Formula	Symmetry	System	Method	Remark	net magnetic moment μ [Bohr magnetons per atom]	measured
Cr₂InC	P6₃/mmc, no. 194	-	r2SCAN	doubtful: the run may have ended in a false, metastable or unconverged electronic or spin state	0.8	-
FeCuP₂O₆	R3, no. 146	-	HSE06	-	0.5	-
FeNi₉Zn₂	P4/mmm, no. 123	-	PBEsol	-	0.5	-
TiV₃O₈	Pm, no. 6	strained +3.6% in shear between [100] and [010]	PBEsol	-	0.2	-
Fe₅B₂Si	I4/mcm, no. 140	external pressure of 12 GPa	PBEsol	-	0.9	Fe5B2Si (tetragonal Cr5B3 type, I4/mcm) at ambient pressure: saturation moment per atom 1.133 μB (ceramic, 5 K, SQUID magnetometry)
BaCuCrF₆	C2, no. 5	-	PBEsol+U	-	0.3	-
CrB₂	Cmmm, no. 65	↑↓↑↓ spin order	PBEsol	-	0.0	-
ZrVI₆	P3̄1m, no. 162	-	rev-vdW-DF2	-	0.3	-
Ti4CrN4	I4/m	+3.6% biaxial strain in the (001) plane, other dimensions held	HSE06	-	0.3	-
Sc₃FeS₆	R3̄, no. 148	opposite spins on successive (0001) layers	PBEsol	-	0.0	-
Co₃Ni₂	P4/mmm, no. 123	-	BEEF-vdW	-	1.3	Co0.6Ni0.4 (alloy, Fm-3m): saturation moment per atom 1.33 μB
CrIr₅	Cmmm, no. 65	uud spin arrangement	r2SCAN	-	0.1	-
Mn₂Ir₃Ge	P6₃/mmc, no. 194	-	LDA	not the ground state	1.4	-
FeCoPd₆	P4/mmm, no. 123	external pressure of 2.5 GPa	PBEsol	-	0.9	-
Rh₄NiCu₅	P3m1, no. 156	at the lattice parameters of Co₄NiCu₅	HSE06	-	0.2	-
NbW₂Mo₃Co₇	R3m, no. 160	(0001)-plane biaxial strain: -3.6%, cell clamped out of plane	r2SCAN	-	0.3	-
Ca₃NiMnO₆	R3̄c, no. 167	(112̄0) in-plane biaxial strain of -3.6%	PBEsol	not the ground state	0.5	-
FeCo₆Sb	P4/mmm, no. 123	-	LDA (VWN)	-	1.1	-
FeCo₄Pd	P6/mmm, no. 191	-	mBEEF	-	1.8	-
L10 NiPt	P4/mmm, no. 123	-	v2-sregTM	-	0.5	Ni0.5Pt0.5 (alloy, Fm-3m): saturation moment per atom 0.22 μB (average moment per atom)
Sr₂FeNbO₆	C2/m, no. 12	-1.2% uniaxial deformation along [010]	MS-PBEl	not the ground state	0.1	-
Mo₂Ir₃Co₃	Pm, no. 6	-	BEEF-vdW	-	0.2	-
CuHgF₅	C2/m, no. 12	-	r2SCAN	-	0.2	-
Fe₇Pt₂Pd₅	P4/mmm, no. 123	-	AM05	-	1.6	-
Fe2Co4AlSi	P4/nmm	on the lattice of Fe2Co4AlGa	PBEsol	-	1.3	Co2FeAl0.5Si0.5 (alloy, Heusler, Fm-3m): saturation moment per atom 1.38 μB (epitaxial film, SQUID magnetometry)
Mn4FePtNi4	P4mm	-	r2SCAN	-	2.2	-
Mn₂Au₄Zn₃	C2/m, no. 12	-	PBEsol	-	0.9	-
MnSbS2Br	C2/m	-	HSEsol	-	1.0	-
MnNi10	C2/m	-	PBEsol+SOC	-	0.8	-
Mn₄P₃	C2/m, no. 12	-	r²SCAN+rVV10	-	1.6	-
elpasolite Cs₂NaSmCl₆	-	-	PBEsol+SOC	-	0.5	-
CeFe₂Zn₃	P6/mmm, no. 191	-	LDA	-	0.0	-